Simulation summary

| Compound | Symmetry | Case | Theory | Calculated band gap [eV] | experiment |
|---|---|---|---|---|---|
| RuAuZn2 | Fm-3m | on the lattice of RuCuZn2 | DFT-LDA | 0.00 | - |
| Br₂ClHRb₄ | P2/m | [001] axis strained uniaxially by -2% | GGA-PBEsol | 3.51 | - |
| Ag₃Cu | P6₃/mmc | at the lattice parameters of Pt₃Cu | GGA-PBEsol | 0.00 | - |
| ordered Cd₀.₅Zn₀.₅Se₀.₅Te₀.₅ | R3m | at the lattice parameters of HgZnSeTe | mBEEF | 0.58 | - |
| FeSi-type manganese silicide | - | - | r2SCAN meta-GGA | 0.00 | band gap = 0 eV (a metal, no gap) |
| Y4ZnSi3 | P4/mmm | on the lattice of Y4ZnGa3 | HISS | 0.00 | - |
| ordered BaAl₂Si₁.₅Ge₀.₅ | P4̄m2 | - | HISS+SOC | 0.00 | - |
| dilithium oxide | P4₂/mnm | ε_biax = +2% in the (001) plane | HSEsol | 4.77 | unstrained Li2O (Fm-3m): optical gap = 6.6 eV (optical absorption) |
| K₃LuNb₂O₈ | P3̄m1 | - | GGA-PBEsol | 4.39 | - |
| ordered Sc₀.₂₅Ga₀.₂₅Al₀.₅N | Cm | -3% axial strain along [001] at fixed cross-section | HSE06 hybrid DFT | 4.58 | - |
| AsK₂Na | F4̄3m | - | HSE06 hybrid DFT | 1.17 | - |
| Al₅AsN₄ | Imm2 | - | r²SCAN+rVV10 | 0.00 | - |